Q: What does r2SCAN+rVV10 give for CaMgTe₂ (R3̄m)?
A: The density is 4.59 g/cc, the energy relative to the most stable decomposition products is 34 meV atom⁻¹ and the cohesive energy per atom is 3.70 eV per atom.

Q: What does r2SCAN+rVV10 give for Cl₃GaMg (R3c)?
A: The average volume per atom is 23.3 Å3/atom.

Q: What does r2SCAN give for Mg₂S₄Sn (I4̄)?
A: The calculated band gap E_g is 2.53 eV.
In the lab, Mg2S4Sn (orthorhombic, Pnma) shows a band gap of 2.05 eV (approximate).

Task: estimate the r2SCAN result for O₃PaTl (Pm3̄m).
Answer: density 9.57 g/cc and cohesive energy per atom 6.34 eV per atom

Q: What does HSE06 give for monoclinic hafnium dioxide?
A: The calculated direct band gap is 5.76 eV.
Experimentally, it has a smallest direct gap of 5.61 eV (monoclinic, powder, 300 K, diffuse reflectance).

Q: What does r2SCAN give for NaPo₆Te₂ (R3̄)?
A: The magnetic moment is 0.00 Bohr magnetons per atom.

Q: What does r2SCAN+rVV10 give for RbAu3Se2 (P-3m1)?
A: The density is 8.29 g/cc, the energy relative to the most stable decomposition products is 24 meV atom⁻¹ and the cohesive energy per atom is 3.38 eV per atom.

Q: What does PBEsol give for RbAsH2 (Pc)?
A: The calculated direct band gap is 1.80 eV.